When ZnS (phase not stated) is measured, the electron affinity is 3.9 eV (300 K). The (11-20) surface of wurtzite ZnS in P63mc (11.3 Å film) was studied in revTPSS, where its electron affinity (EA) equals 3.3 eV. In the lab, WS2 (R3m) shows an electron affinity of 3.62 eV (film, 1 layer, inverse photoemission with UPS). Within rev-vdW-DF2, a sheet of 2H-WS2 in No. 194 (N = 3 layers) is found to have an electron affinity (EA) of 4.2 eV.